Simulation summary

SnO2 [P42/nmc] by PET-MAD-S 1.6 (machine-learned potential) -> cell volume per atom 11 A^3/atom; vs lab value: SnO2 (P42/mnm): volume = 11.91 Å³/atom (diffraction)